Calculated properties

Task: estimate the HSE06@PBE result for a nanosheet of antimony trisulfide.
Answer: calculated smallest valence-to-conduction band gap at the same k-point 1.458 eV

Task: estimate the HSE06@PBE result for GeN₄SnZn₂ (Pc, no. 7).
Answer: calculated smallest valence-to-conduction band gap at the same k-point 1.974 eV

Task: estimate the DFT (PBEsol) result for Lu4Ti3O12 (R-3).
Answer: calculated smallest valence-to-conduction band gap at the same k-point 2.615 eV

Task: estimate the HSE06 hybrid DFT result for Ge₁₁Si (Cm, no. 8).
Answer: calculated smallest valence-to-conduction band gap at the same k-point 0.859 eV

Q: What does DFT (PBEsol) give for a nanosheet of Sb₃Te₆Y?
A: The calculated smallest valence-to-conduction band gap at the same k-point is 1.127 eV.

Q: What does HSEsol give for Sc2HfGeO7 (Cmc21) (on the lattice of Sc2TiGeO7)?
A: The calculated smallest valence-to-conduction band gap at the same k-point is 4.714 eV.

Q: What does DFT (PBEsol) give for CaO₁₂PbSb₄ (P3̄1m, no. 162) (+2% uniaxial deformation along [11̄00], cell otherwise fixed)?
A: The calculated smallest valence-to-conduction band gap at the same k-point is 2.693 eV.

Task: estimate the GW (G0W0 from PBEsol) result for Al₂As₂InSb (Imm2, no. 44).
Answer: calculated smallest valence-to-conduction band gap at the same k-point 1.178 eV

Task: estimate the r2SCAN0 result for Cs2LiLaCl6 (P4/mmm) (-1% biaxial strain in the (001) plane).
Answer: calculated smallest valence-to-conduction band gap at the same k-point 5.986 eV

Q: What does PBE+D3(BJ) give for Al₃As₅Ga₃Sb (Cm, no. 8)?
A: The calculated smallest valence-to-conduction band gap at the same k-point is 0.525 eV.

Task: estimate the AM05 result for alpha-boron (R3̄m, no. 166) (+1.5% uniaxial deformation along [11̄00]).
Answer: calculated smallest valence-to-conduction band gap at the same k-point 1.788 eV
In the lab, B (amorphous) shows a smallest direct gap of 2.08 eV (298 K, onset of direct absorption, tentative assignment, 0.37 um film, optical absorption).

Q: What does mBJ give for hafnium titanate (P2₁, no. 4)?
A: The calculated smallest valence-to-conduction band gap at the same k-point is 3.558 eV.

Q: What does PBEsol0 give for Al₂N₅Sc₂Y (Imm2, no. 44)?
A: The calculated smallest valence-to-conduction band gap at the same k-point is 2.651 eV.

Task: estimate the GW (G0W0 from PBEsol) result for SnO2 (P-3m1).
Answer: calculated smallest valence-to-conduction band gap at the same k-point 3.224 eV
As measured, SnO2 (P42/mnm) has a band gap of 3.6 eV (n-type).

Task: estimate the HSE06@PBE result for MgPbS₂ (P3m1, no. 156).
Answer: calculated smallest valence-to-conduction band gap at the same k-point 2.255 eV

Q: What does HSE06 hybrid DFT give for N₃NaSi₂ (Cmc2₁, no. 36) (-1.6% uniaxial deformation along [010])?
A: The calculated smallest valence-to-conduction band gap at the same k-point is 5.874 eV.

Q: What does PBE0 give for GaInO₃ (R3c, no. 161)?
A: The calculated smallest valence-to-conduction band gap at the same k-point is 4.173 eV.
Measurements on GaInO3 (β-Ga2O3 type, C2/m) find a band gap of 3.3 eV (approximate).

Task: estimate the HSE06@PBE result for monoclinic HfO2 (P21/c).
Answer: calculated smallest valence-to-conduction band gap at the same k-point 5.990 eV
Experimentally, it has a smallest direct gap of 5.61 eV (monoclinic, powder, 300 K, diffuse reflectance).

Q: What does PBE0@PBE give for α-arsenic monosulfide (applied [010]–[001] shear of +5.4%)?
A: The calculated smallest valence-to-conduction band gap at the same k-point is 3.204 eV.

Q: What does HSE06 hybrid DFT give for iridium triantimonide (Im3̄, no. 204)?
A: The calculated smallest valence-to-conduction band gap at the same k-point is 0.593 eV.

Task: estimate the PBE0@PBE result for LiO₈S₂Y (Amm2, no. 38) (at 10 GPa).
Answer: calculated smallest valence-to-conduction band gap at the same k-point 8.493 eV

Task: estimate the GW (G0W0 from PBE) result for alpha-sodium alanate.
Answer: calculated smallest valence-to-conduction band gap at the same k-point 7.214 eV

Q: What does DFT (PBE) give for low quartz (silica)?
A: The calculated smallest valence-to-conduction band gap at the same k-point is 5.968 eV.
In experiments on SiO2 (P42/mnm), the optical gap is 8.75 eV (single crystal, 290 K, optical absorption threshold).

Q: What does DFT (PBEsol) give for wurtzite aluminum arsenide (-3.6% uniaxial deformation along [112̄0])?
A: The calculated smallest valence-to-conduction band gap at the same k-point is 1.656 eV.
Experimentally, unstrained AlAs (F-43m) has a smallest direct gap of 3.02 eV (300 K).

Q: What does r2SCAN meta-GGA give for HfSn2SiO8 (C2/m)?
A: The calculated smallest valence-to-conduction band gap at the same k-point is 2.797 eV.

Q: What does GW (G0W0 from PBE) give for indium monosulfide (Pnnm, no. 58)?
A: The calculated smallest valence-to-conduction band gap at the same k-point is 2.533 eV.
As measured, it has a smallest direct gap of 2.58 eV (orthorhombic, single crystal, 10 K, optical absorption).

Task: estimate the DFT (PBEsol) result for ScNbCo2Sb2 (R3m).
Answer: calculated smallest valence-to-conduction band gap at the same k-point 1.218 eV

Q: What does HSEsol give for GeSi (Cm, no. 8)?
A: The calculated smallest valence-to-conduction band gap at the same k-point is 1.076 eV.

Task: estimate the HSE06 hybrid DFT result for MgO (Fm-3m).
Answer: calculated smallest valence-to-conduction band gap at the same k-point 6.593 eV
In the lab, it shows a band gap of 7.8 eV (rock-salt, approximate).

Task: estimate the DFT (PBEsol) result for wurtzite indium phosphide (P6₃mc, no. 186).
Answer: calculated smallest valence-to-conduction band gap at the same k-point 0.626 eV
Experiment gives InP (P63mc) a band gap of 1.42 eV (nanostructure, 300 K, photoluminescence).

Q: What does GW (G0W0 from PBE) give for In2AlAs2Sb (Imm2) (-1% uniaxial strain along [001])?
A: The calculated smallest valence-to-conduction band gap at the same k-point is 0.793 eV.

Task: estimate the GW (G0W0 from PBE) result for lithium thiogallate (P3̄m1, no. 164) (-1.5% biaxial strain parallel to (0001)).
Answer: calculated smallest valence-to-conduction band gap at the same k-point 3.111 eV
When LiGaS2 (Pna21) is measured, the optical gap is 4.02 eV (at 80 K, from a Tauc plot of absorption, on a single crystal).